Computed values

* HgPb3Se2Te2 in P3m1, No. 156: hybrid DFT (HSE06) volume per atom 40 Å³ per atom
* barium rhodium germanide (BaRh3Ge2) in P6/mmm, No. 191: SevenNet-0 (machine-learned potential) volume per atom 19 Å³ per atom
* BeSiB in F-43m: DFT-PBEsol volume per atom 10 Å³ per atom
* Cu2GeSTe2 in Cm: PET-OMAD-S (machine-learned potential) volume per atom 23 Å³ per atom
* silver gallium indium oxide (Ag2GaInO4) in P-3m1, No. 164: PET-MAD-S 1.6 (machine-learned potential) volume per atom 13 Å³ per atom
* rubidium beryllium antimonide (RbBeSb) in P-6m2, No. 187: PET-OMAD-S (machine-learned potential) volume per atom 29 Å³ per atom
* cesium lead bismuth iodide (CsPbBiI6) in P312, No. 149: DFT-PBEsol volume per atom 52 Å³ per atom
* Zr2HfGeO8 in P2/m, No. 10: DFT-PBEsol volume per atom 12 Å³ per atom
* TaIr2In intermetallic in Fm-3m, No. 225: OFR2 volume per atom 16 Å³ per atom
* In2SrF4 in I4/mmm: r2SCAN+rVV10 volume per atom 18 Å³ per atom
* LT-Mo2ZrO8: DFT (r2SCAN) volume per atom 18 Å³ per atom [lab value: volume = 17.87 Å³/atom (diffraction)]
* Al4PAsSb2 in I-4, No. 82: BEEF-vdW volume per atom 26 Å³ per atom
* ordered AlP0.8As0.2 in I-4m2, No. 119, uniaxially strained by -2.4% along [100]: MS-B86bl volume per atom 21 Å³ per atom
* Hg3MgS2Te2 in Pm, No. 6: DFT (r2SCAN) volume per atom 30 Å³ per atom
* Hg4MgS3Te2 in I-4m2, No. 119: vdW-DF3-opt1 volume per atom 29 Å³ per atom
* NiAu3Al8 intermetallic in Pm-3m, No. 221: hybrid DFT (HSE06) volume per atom 17 Å³ per atom
* In4BSb5 in Imm2, No. 44, (001) plane strained biaxially by -0.5%: r2SCAN+D4+SOC volume per atom 31 Å³ per atom
* La4Mg3Ga intermetallic in R-3m, No. 166, uniaxially strained by +1.5% along [1-100]: HSEsol volume per atom 29 Å³ per atom
* francium potassium bromide (FrK3Br4) in Cmmm, No. 65: DFT-PBEsol volume per atom 39 Å³ per atom
* TlAlPAs in R3m: DFT (LDA) volume per atom 24 Å³ per atom
* ScBaSiF in P4/nmm, No. 129, (100) plane strained biaxially by +0.75%: hybrid DFT (HSE06) volume per atom 25 Å³ per atom
* B4P3Sb in P3m1, No. 156, uniaxially strained by +0.5% along [1-100]: DFT (r2SCAN) volume per atom 13 Å³ per atom
* strontium nickel silver silicide (SrNiAgSi2) in F222, No. 22: vdW-DF-cx volume per atom 18 Å³ per atom
* Hg2Be2STe3 in Pmm2, No. 25: PET-MAD-S 1.6 (machine-learned potential) volume per atom 26 Å³ per atom
* P2S in P2_1/m, No. 11: rev-vdW-DF2 volume per atom 20 Å³ per atom
* Mo2RuCu intermetallic in Fm-3m, No. 225: PET-OMat-S (machine-learned potential) volume per atom 15 Å³ per atom
* molybdenum phosphide (MoP2) in C2/m, No. 12, (001) plane strained biaxially by +1.5%: HISS volume per atom 14 Å³ per atom
* Mg5SSeTe3 in R3m, No. 160: DFT-PBEsol volume per atom 29 Å³ per atom
* Hg4CaS3Te2 in R3m, No. 160: DFT (r2SCAN) volume per atom 31 Å³ per atom
* anosovite-type Ta3N5, (010) plane strained biaxially by +0.75%: PET-OMAD-S (machine-learned potential) volume per atom 13 Å³ per atom [lab value: unstrained Ta3N5 (Cmcm): volume = 12.82 Å³/atom (diffraction)]
* NbRh2Zn intermetallic in I4/mmm, No. 139: DFT (r2SCAN) volume per atom 15 Å³ per atom
* barium strontium calcium oxide (BaSr2CaO4) in Cmmm, No. 65: DFT (LDA) volume per atom 16 Å³ per atom